First-principles data

Compound  Symmetry  Case  Functional  Remark  Result  expt.
C$_{12}$H$_{6}$Te$_{6}$  C2/c, No. 15  -  r²SCAN+D3(BJ)-ATM+SOC  doubtful  CBM effective mass 1.50 m0  -
Ag2 Al4 Co1 Ni1  P4mm, No. 99  -  PBEsol  -  total magnetic moment per atom 0.06 μB/atom  -
Cd5 Hg3 S7 Se1  P3m1, No. 156  -  Stillinger-Weber (force field)  -  C$_{44}$ 29.92 GPa; polycrystalline Poisson's ratio ν (Hill average) 0.276; polycrystalline longitudinal sound velocity 4.211 km s⁻¹; transverse wave speed c$_{T}$ in a polycrystalline solid 2.343 km s⁻¹; Debye temperature from elastic constants 264.6 K  -
BaIrGeO6  P312  +2% biaxial strain in the (0001) plane, other dimensions held  rSCAN  -  D(E) averaged from about 0.2 eV below to about 0.2 eV above E$_{F}$ 0.174 states/eV per atom; spin polarisation of the electronic states near the Fermi level 79.16 %; largest atomic spin magnetic moment 1.528 μ_B  -
Cu2 Hf3 Pd1 Zn3  P$\bar{6}$2m, No. 189  -  MACE-MPA-0 (machine-learned potential)  -  VRH shear modulus G 33.82 GPa; Young's modulus E in the Hill approximation 92.43 GPa; C$_{11}$ 173.4 GPa; C$_{12}$ 76.48 GPa; C$_{13}$ 108.3 GPa; C$_{33}$ 117.5 GPa  -
In2Ga3P5  Imm2  +0.8% biaxial strain in the (100) plane  r²SCAN+D4  -  m$_{h}$* (harmonic average over directions) 0.243 m0; E$_{strained}$ − E$_{unstrained}$ 1.530 meV per atom; mean in-plane stress σ$_{∥}$ (positive = tensile) 1.375 GPa  -
Cu2MnSiSSe3  Cm  -  TASK  -  CBM effective mass 1.63 m0  -
Cd1 Ga1 Mg1 Ti1  Pmmm, No. 47  -  rMS-RPBEl  -  V/N 18.1 Å³ per atom  -
Co5 Ir1 Sc6  Cmmm, No. 65  -  SevenNet-0 (machine-learned potential)  -  formation energy per atom -0.52 eV per atom  -
tellurium  P3$_{1}$21, No. 152  +1.2% uniaxial strain along [0001]  PBEsol+D3  doubtful: it relaxed to a cell whose proportions differ from the given one's by over 8%  V/N 30.9 Å³ per atom  unstrained Te (P3121): volume 33.94 Å³/atom (diffraction)
Co4 Hf1 In4 Pd4 Zr3  P$\bar{4}$3m, No. 215  -  HSE06  -  D(E) averaged from about 0.4 eV below to about 0.4 eV above E$_{F}$ 0.217 states/eV per atom; spin polarisation of the electronic states near the Fermi level 44.64 %; largest atomic spin magnetic moment 1.919 μ_B  -
MoCoSi4  R-3m  -  MACE-MPA-0 (machine-learned potential)  -  bulk modulus B$_{0}$ 141 GPa  -
Ba3In2O6  I4/mmm  -2.4% biaxial strain in the (001) plane  PBEsol  -  V/N 16.6 Å³ per atom  unstrained Ba3In2O6 (I4/mmm): volume 17.29 Å³/atom (diffraction)
Ag1 Ca1 Pd1 Sn2  F222, No. 22  I-4m2 order  optB88-vdW  -  D(E) averaged from about 0.4 eV below to about 0.4 eV above E$_{F}$ 0.459 states/eV per atom  -
C$_{4}$H$_{6}$N$_{4}$O$_{3}$Te$_{2}$  P$\bar{1}$, No. 2  -  r²SCAN+D3(BJ)  -  formation energy per atom -0.11 eV per atom  -
Al5 Co4 Ta1  P4/mmm, No. 123  -  MACE-MPA-0 (machine-learned potential)  -  formation energy per atom -0.54 eV per atom  -
cubic tripotassium hexafluoroaluminate  -  started as Immm  SOGGA  -  ΔE relative to Fm$\bar{3}$m -0.02 meV per atom  -
Cr1 N4 Ti1 W2  P$\bar{6}$m2, No. 187  -  r²SCAN  -  calculated band gap 0.00 eV  -
Br2 Ca1 Cl1 Rb1  Cmcm, No. 63  on the lattice of KCaClBr2  PET-MAD-S 1.6 (machine-learned potential)  -  VRH shear modulus G 13.56 GPa; Young's modulus E in the Hill approximation 34.93 GPa; polycrystalline Poisson's ratio ν (Hill average) 0.288; polycrystalline longitudinal sound velocity 3.627 km s⁻¹; transverse wave speed c$_{T}$ in a polycrystalline solid 1.979 km s⁻¹; Debye temperature from elastic constants 209.7 K  -
Ac2 K1 Os1 Se6  Fm$\bar{3}$m, No. 225  -  r²SCAN  -  D(E) averaged from about 0.2 eV below to about 0.2 eV above E$_{F}$ 0.316 states/eV per atom; spin polarisation of the electronic states near the Fermi level -70.52 %; largest atomic spin magnetic moment 1.626 μ_B  -
Ag1 Cl5 Na4  Immm, No. 71  -  HSE06  -  Debye temperature from elastic constants 259.4 K  -
Ga2 Ir1 Mn2 Ni3  P$\bar{4}$m2, No. 115  -  BEEF-vdW  -  formation energy per atom -0.33 eV per atom  -
Ag6 Bi1 O8 Sb1  R3, No. 146  -  revTPSS  -  D(E) averaged from about 0.4 eV below to about 0.4 eV above E$_{F}$ 0.378 states/eV per atom  -
C2 Sc3 Y3  C2, No. 5  -  rev-vdW-DF2  doubtful: the average over energy may be far from the value at the Fermi level itself, and can even change the other way  D(E) averaged from about 0.2 eV below to about 0.2 eV above E$_{F}$ 1.199 states/eV per atom  -